DFT results

Compound	Symmetry	Case	Theory	Remark	Result	measured
rutile (titanium(IV) oxide)	-	+3% axial strain in the [001] direction	revPBE	-	strain energy Es 10.13 meV per atom; uniaxial stress σ (positive in tension) 9.812 GPa	-
LaYAl2O6	I-42m	at 1.5 GPa	GGA-PBEsol	-	calculated band-gap energy 3.60 eV	-
Ag₈AuIn₂Sb	Amm2	+1.6% (001) biaxial strain	GGA-PBE	-	maximum distance from Sb to its first-shell neighbors 3.235 Å; (001) out-of-plane strain -1.810 %	-
Li3SbNi2O6	C2/c	+1.5% biaxial strain in the (100) plane, other dimensions held	GGA-PBE	-	largest single-site spin moment (m_max) 1.536 μ_B; strain energy Es 3.624 meV per atom; mean in-plane stress σ∥ (positive = tensile) 4.268 GPa	unstrained Li3SbNi2O6 (C2/m): ordered moment = 1.62 μB (for Ni, low-temperature neutron powder diffraction)
C₂NbSi	R3m	-	AM05	-	cell volume per atom 12.2 Å^3/atom	-
ordered WSe₀.₂₅S₁.₇₅	R3m	+1% (0001) biaxial strain	PBE+D3(BJ)	-	lattice parameter a 6.407 Å; c-axis length 18.20 Å; crystallographic density Dx 7.998 g/cm3; ⟨dNN⟩ 2.424 Å; minimum first-shell distance around W 2.414 Å; maximum distance from W to its first-shell neighbors 2.536 Å	-
Pb2HfSnO6	I4mm	-	GGA-PBEsol	-	harmonic mean of the directional hole effective masses 0.647 mₑ	-
W3Ge2Si4	Cm	+1.5% biaxial strain in the (001) plane	r²SCAN	-	lattice parameter a 8.695 Å; b-axis lattice constant 3.298 Å; c-axis length 9.720 Å; crystallographic density Dx 10.45 g/cm3; ⟨dNN⟩ 2.622 Å; minimum first-shell distance around Ge 2.618 Å	-
GaSe	-	sheet, -0.5% uniaxial strain along a shortest lattice vector	GGA-PBE	-	calculated direct gap Eg,dir 1.950 eV	-
AlCuO₆Ti₂	R3	-2.25% (0001) biaxial strain	r2SCAN+D3(BJ)-ATM	doubtful	conduction-band effective mass 2.93 mₑ	-
ZnTe	F-43m	-	PW91	-	cell volume per atom 30.2 Å^3/atom	volume = 28.22 Å³/atom (diffraction)
CuGaW2O8	P2	-	GGA-PBE	-	calculated band-gap energy 0.64 eV	-
low quartz (silicon(IV) oxide)	-	-2% (0001) biaxial strain	GGA-PBEsol	-	lattice parameter a 4.849 Å; c-axis length 5.463 Å; crystallographic density Dx 2.691 g/cm3; ⟨dNN⟩ 1.620 Å; minimum first-shell distance around O 1.620 Å; maximum distance from O to its first-shell neighbors 1.625 Å	unstrained SiO2 (quartz, P3121): a = 4.913, c = 5.405 Å (298 K); unstrained SiO2 (α-quartz (low quartz), P3121): density = 2.65 g/cm³
ordered Si₀.₅Sn₀.₅	Pmm2	-	r²SCAN	-	ΔEf 0.15 eV/atom	-
Ge3SiC2	P3m1	at 0.5 GPa	rVV10	-	mean density of states in a window of roughly ±0.2 eV centred on EF 0.286 states/eV per atom	-
ordered Li₃OCl₀.₅Br₀.₅	P4/mmm	+3.6% axial strain in the [001] direction	r2SCAN+D4	-	strain energy Es 3.136 meV per atom; uniaxial stress σ (positive in tension) 2.631 GPa	-
HfSnTe₈W₂	C2/m	-	PET-MAD-S 1.6 (machine-learned potential)	-	Hill shear modulus 15.65 GPa; E_VRH 40.22 GPa	-
GaO₆Sc₃	R3	-3% (112̄0) biaxial strain	r²SCAN	doubtful	harmonic mean of the directional hole effective masses 1.324 mₑ	-
WC-type tungsten mononitride	-	+2.4% (0001) biaxial strain	GGA-PBE	-	cell volume per atom 10.7 Å^3/atom	unstrained WN (P-6m2): volume = 10.23 Å³/atom (diffraction)
Cu₂MgMnNi₂	Cmc2₁	-	GGA-PBE	-	net magnetization 0.75 Bohr magnetons per atom	-
FePtCo6	P4/mmm	+1.8% shear strain between [001] and [100]	GGA-PBEsol	-	net magnetization 1.60 Bohr magnetons per atom	-
CrVO₄ (chromium(III) vanadate)	Cmmm	P2/m before relaxation	rSCAN	-	net magnetization 0.50 Bohr magnetons per atom	-
Ge₃O₉Rb₂V	P6₃/m	-	r²SCAN	-	largest single-site spin moment (m_max) 0.980 μ_B	-
F₄NaSc	R3̄m	-	SevenNet-0 (machine-learned potential)	-	bulk modulus K 61 GPa	-
rock-salt ZrN	Fm-3m	-	PET-OMat-S (machine-learned potential)	-	cell volume per atom 12.1 Å^3/atom	volume = 11.99 Å³/atom (diffraction)
ordered KCd₀.₅Zn₀.₅As	P6̄m2	-	PET-OMat-S (machine-learned potential)	-	ΔEf -0.42 eV/atom	-
Ni (nickel)	I4/mmm	-	LDA	doubtful: it includes the strain energy of another functional's geometry	energy relative to fcc 89.84 meV per atom	-
ordered W₀.₆Mo₀.₄N	P6̄m2	-	GGA-PBEsol	-	lattice parameter a 2.844 Å; c-axis length 14.33 Å; crystallographic density Dx 13.46 g/cm3; ⟨dNN⟩ 2.165 Å; minimum first-shell distance around N 2.149 Å; maximum distance from N to its first-shell neighbors 2.211 Å	-
Al₂BaNb₂O₁₂Pb₃	I4mm	-	SevenNet-l3i5 (machine-learned potential)	-	cell volume per atom 12.9 Å^3/atom	-
Ga4PAs2Sb	P3m1	-	MACE-MPA-0+D3(BJ) (machine-learned potential)	-	cell volume per atom 23.7 Å^3/atom	-
ordered Zn₀.₅Hg₀.₅Se₀.₇₅Te₀.₂₅	Pm	+1.2% axial strain in the [100] direction	GGA-PBEsol	-	maximum distance from Te to its first-shell neighbors 2.757 Å; average transverse strain -0.383 %	-
HfNiSi₂	P4/mmm	-	LAK	-	cell volume per atom 14.3 Å^3/atom	-